Computed values

## orthorhombic Ba2Pd (No. 62)
DFT-r2SCAN results
highest vibration at Γ, without the longitudinal shift: 93 cm⁻¹
lowest optical vibration: 19 cm⁻¹
frequency of Ba in step with its own copies: 65.3 cm⁻¹

## monoclinic Ag5Al6 (No. 12), spin-orbit: if heavy
r2SCAN with the coupling to phonons results
Sommerfeld coefficient γ in r2SCAN, with any correction for spin-orbit coupling: 10.51 mJ/(mol K²)

## tetragonal CoZnGa2 (No. 136)
DFT-r2SCAN results
shear modulus: 66 GPa
Young's modulus: 165 GPa

## stannite Cu2CdSiTe4 (I-42m)
phonons at Γ and the response to a field (r2SCAN+rVV10) results
static permittivity, as AMSET was given it: 12.5
polar phonon's effective energy: 20 meV

## monoclinic In2Ga4O9 (No. 12)
DFT-HSE06 results
computed band gap: 3.6 eV

## TlBiO3 (R3c)
r2SCANh results
remark: without LO-TO splitting
highest zone-center phonon frequency: 563 cm⁻¹

## tetragonal AlAsO4 (No. 82)
DFT-r2SCAN results
density: 2.82 g/cm³
energy above competing phases: 13 meV/atom
cohesive energy: 5.13 eV/atom
experiment: AlAsO4 (trigonal, P3121): density 3.25 g/cm³ (298 K)

## In2Te2S (Cc), (021) surface
DFT-r2SCAN results
surface energy: 0.4 J/m²

## trigonal SrZn2P2 (10-11) (No. 164)
r2SCAN+rVV10 results
ionization potential: 3.8 eV
experiment: SrZn2P2 (P-3m1): ionisation energy 5 eV (powder, photoelectron yield spectroscopy)

## orthorhombic La2SnO (No. 63), temperature: 300
DFT-r2SCAN results
remark: without scattering by electrons; metallic, and in good metals electrons carry most of the heat; the lattice part leaves out scattering by electrons, so may be too high
lattice thermal conductivity in its best direction at 300 K by the Boltzmann equation in r2SCAN: 3.80 W/(m K)
mean lattice thermal conductivity with one isotope of each element at 300 K by the Boltzmann equation in r2SCAN: 3.22 W/(m K)
lattice thermal conductivity along a at 300 K by the Boltzmann equation in r2SCAN: 3.80 W/(m K)
lattice thermal conductivity along b at 300 K by the Boltzmann equation in r2SCAN: 2.65 W/(m K)
lattice thermal conductivity along c at 300 K by the Boltzmann equation in r2SCAN: 3.14 W/(m K)

## NbPtSi (Pnma), (210) surface
DFT-r2SCAN results
surface energy: 1.9 J/m²

## cubic HgTe (210) (No. 216)
r2SCAN+rVV10 results
surface energy: 0.3 J/m²

## tetragonal CuHg2BS4 (110) (No. 82)
r2SCAN+rVV10 results
surface energy: 0.5 J/m²

## monoclinic Cu2ZnSiSeS3 (No. 8)
Boltzmann equation in r2SCAN results
share of the lattice thermal conductivity that is tunnelling between modes at 300 K by the Boltzmann equation in r2SCAN: 1.70 %
ratio of the best direction's lattice thermal conductivity to the worst's at 300 K by the Boltzmann equation in r2SCAN: 1.15
lattice thermal conductivity in its worst direction at 300 K by the Boltzmann equation in r2SCAN: 6.47 W/(m K)
mean width of the phonons, as a share of their frequency, at 300 K by the Boltzmann equation in r2SCAN: 2.49 %
mean lattice thermal conductivity in r2SCAN at 300 K: 6.82 W/(m K)

## hexagonal Hf5Al3C (21-30) (No. 193)
DFT-r2SCAN results
work function: 4.5 eV

## Na2C2O4 (P21/c)
DFT-r2SCAN results
bulk modulus: 43 GPa

## orthorhombic LaGe (No. 63)
DFT-r2SCAN results
shear modulus: 41 GPa
Young's modulus: 102 GPa

## monoclinic CuCdGaS3 (No. 8)
phonons at Γ and the response to a field (r2SCAN+rVV10) results
static permittivity, as AMSET was given it: 10.1
polar phonon's effective energy: 35 meV

## orthorhombic Li6Au (100) (No. 63)
DFT-r2SCAN results
surface energy: 0.5 J/m²

## trigonal Re2N (No. 162)
DFT-r2SCAN results
bulk modulus: 354 GPa
experiment: Re2N (phase not stated): bulk modulus 401 GPa

## C14 HfAl2 (No. 194)
r2SCAN+rVV10 results
net magnetic moment: 0.0 μB per atom

## rhombohedral BaAl2Sb2O7 (No. 155)
DFT-r2SCAN results
lattice thermal conductivity along a at 300 K by the Boltzmann equation in r2SCAN: 3.18 W/(m K)
lattice thermal conductivity along b at 300 K by the Boltzmann equation in r2SCAN: 3.18 W/(m K)
lattice thermal conductivity along c at 300 K by the Boltzmann equation in r2SCAN: 2.09 W/(m K)
free path beyond which half of the heat is carried at 300 K by the Boltzmann equation in r2SCAN: 16.0 nm
mean lattice thermal conductivity with one isotope of each element at 300 K by the Boltzmann equation in r2SCAN: 2.82 W/(m K)
share of the heat-carrying phonons' scattering that is by four-phonon collisions at 300 K by the Boltzmann equation in r2SCAN: 14.9 %

## SrMgGe (Pnma)
DFT-r2SCAN results
density: 3.96 g/cm³
energy above competing phases: 11 meV/atom
cohesive energy: 3.09 eV/atom

## monoclinic La6Rh3Pd (No. 11)
DFT-r2SCAN results
net magnetic moment: 0.0 μB per atom